1. Be3Se4Zn [P-43m, #215]: r2SCAN meta-GGA ε_elec from r2SCAN 5.78
2. AsInTeZn [I212121, #24]: r2SCAN meta-GGA ε_elec from r2SCAN 10.29
3. BiO4Sc [I41md, #109]: r2SCAN meta-GGA ε_elec from r2SCAN 5.51
4. CsHgLiTe2 [I-4m2, #119]: r2SCAN meta-GGA ε_elec from r2SCAN 6.64
5. cubic zinc telluride: r2SCAN meta-GGA ε_elec from r2SCAN 7.88 [measured: electronic permittivity 7.28]
6. MgPdF6 [Fm-3m]: r2SCAN meta-GGA ε_elec from r2SCAN 2.39
7. AlAsGaP [R3m, #160]: r2SCAN meta-GGA ε_elec from r2SCAN 9.02
8. S4Sn3Sr [R-3m, #166]: r2SCAN meta-GGA ε_elec from r2SCAN 12.80